Simulation summary

Ge2C3 (R3m), sheet, 2 layers by rev-vdW-DF2 -> mean distance to the nearest neighbour 1.806 Å, height between the outermost atoms 27.69 Å, mean spacing of the layers 15.56 Å
AlCu6Ti (Pmm2), neutral Cu antisite on the Al site, 32-atom host supercell by r2SCAN meta-GGA -> density of states within about 0.4 eV of the Fermi level 0.451 states/eV per atom
Sn3S4Te2 (P3m1) by PBE+D3(BJ) -> density 5.480 g/cm³, mean distance to the nearest neighbour 2.685 Å, lattice constant a 3.775 Å, lattice constant c 18.16 Å, mean distance from Te to its 3 nearest neighbours 2.913 Å
In2CaO4 (Fd-3m) by PBE0@PBE -> calculated widest gap near the Fermi level 4.294 eV, calculated gap between filled and empty levels 4.294 eV [experiment: In2CaO4 (orthorhombic, Pnma): band gap = 3.88 eV (powder, diffuse reflectance)]
Al6GaAs7 (Cm), neutral As vacancy (site 6 of 7), 42-atom host supercell by DFT (PBE) -> largest spin moment on one atom 0.064 μB
chalcopyrite AgGaS2 (I-42d), (110) surface, 8.2 Å film by DFT-LDA -> calculated band gap 1.62 eV [experiment: bulk AgGaS2 (chalcopyrite, I-42d): band gap = 2.7 eV (298 K)]
CdI2-type GeI2, 2D slab, 1 monolayer by rev-vdW-DF2 -> cleavage energy 0.23 J/m²
TaBi2SbO8 (Immm) by r2SCAN meta-GGA (remark: doubtful: it includes the strain energy of another functional's geometry) -> energy of mixing from BiSbO4 and BiTaO4 in the Cmmm structure 17.37 meV/atom
rutile SnO2 (P4_2/mnm), (001) surface plane, 8.1 Å thin film by optB86b-vdW -> ionization potential 6.59 eV [experiment: SnO2 (P42/mnm): ionisation energy = 7.9 eV]
Ta8C5 (R-3m) by r2SCAN meta-GGA -> lattice constant a 6.230 Å, lattice constant c 15.22 Å
MoNb2Si6 (C222), Ta at the Nb position, x_Ta = 12.5% by r2SCAN meta-GGA -> density of states within about 0.4 eV of the Fermi level 0.292 states/eV per atom
Sn3S2Se4 (P3m1), Sb at the Se position (site 4 of 4), 1 out of 16 by PBE+D3(BJ) -> lattice constant a 3.797 Å, lattice constant c 17.77 Å, mean distance from the doped site to its 3 nearest neighbours 2.713 Å, change in volume per atom -0.454 %
CdAg2 (P6_3/mmc) by r2SCAN meta-GGA (remark: doubtful: it includes the strain energy of another functional's geometry) -> formation energy 0.05 eV per atom
NbSe2, Bi substituting for Nb in a sheet, 25% Bi by r2SCAN meta-GGA (remark: doubtful) -> density of states within about 0.4 eV of the Fermi level 0.424 states/eV per atom
omega-Zr (P6/mmm), (0001) surface plane, 11.4 Å thin film by r2SCAN meta-GGA -> surface energy 2.17 J/m² [experiment: Zr (α (hcp), P63/mmc): mean surface energy = 1.9 J/m²]
w-BN, (11-20) surface plane, 3.8 Å thin film by DFT (PBEsol) -> electron affinity 4.15 eV [experiment: BN (cubic, F-43m): electron affinity = -0.3 eV]
In3As2Sb (I-4m2) by r2SCAN meta-GGA -> lattice constant a 4.423 Å, lattice constant c 18.86 Å
GaTe, 2D slab by rSCAN -> electron affinity 3.78 eV
ZnMgGe2O6 (C2/c) by r2SCAN meta-GGA (remark: doubtful: it includes the strain energy of another functional's geometry) -> energy of mixing from MgGeO3 and ZnGeO3 in the C2/c structure -5.575 meV/atom
HgCdBr4 (C2/m) by PBE+D3(BJ) -> lattice constant a 12.78 Å, lattice constant b 4.035 Å, lattice constant c 7.000 Å, density 5.917 g/cm³, mean distance to the nearest neighbour 2.809 Å, β of the conventional cell 100.4 °
W3Ta2CN4 (P-6m2), O at the C position, 1 out of 4 by DFT (PBE) (remark: doubtful: it includes the strain energy of another functional's geometry) -> substitution energy -2.34 eV
alpha-NiS (P63/mmc), (10-10) surface, 11.9 Å film by MACE-MPA-0 (machine-learned potential) -> surface energy 0.53 J/m²
MgZnNF (P-6m2) by DFT (PBEsol) -> volume 11.9 Å³ per atom
Sn4S3Se5 (Pm), 2D slab, 2-layer-thick film by PBE+D3(BJ) (remark: doubtful) -> ionization potential 5.95 eV
SnZrS2Se2 (P2/m), Cl at the Se position, +3% biaxial strain in the (100) plane (indexed on the ordered cell), 25% Cl doping by PBE+D3(BJ) -> lattice constant a 5.884 Å, lattice constant b 3.808 Å, lattice constant c 6.676 Å, mean distance from the doped site to its 3 nearest neighbours 2.785 Å, change in volume per atom 2.237 %
CdHgZnSe3 (P3m1), (11-20) surface, 4.2 Å film by DFT (PBE) (remark: doubtful: it includes the strain energy of another functional's geometry) -> surface energy 0.14 J/m²
ε-InSe, 2D slab, 2-layer-thick film by HSEsol -> ionization potential 6.14 eV
NiPdGeSi (Pmn2_1) by DFT (PBE) -> formation energy -0.40 eV per atom
MoTaS4 (Pm), 2D slab, 1 monolayer by PBE+D3(BJ) -> mean distance to the nearest neighbour 2.428 Å, height between the outermost atoms 3.138 Å, lattice constant a 3.246 Å, lattice constant b 5.628 Å
SnZnPd4Li2 (R-3m), In at the Zn position, 1 out of 4 by r2SCAN meta-GGA -> lattice constant a 4.373 Å, lattice constant c 21.45 Å, mean distance from the doped site to its 8 nearest neighbours 2.725 Å, change in volume per atom 1.839 %
NiFeB (Ima2), (010) surface plane, 10.0 Å thin film by DFT-LDA -> net magnetic moment 0.84 μB per atom
rock salt RbH, neutral Rb vacancy, 32-atom host supercell by DFT (PBEsol) -> mean outward shift of the defect site's first shell of neighbours 0.206 Å, largest shift of a host atom 0.206 Å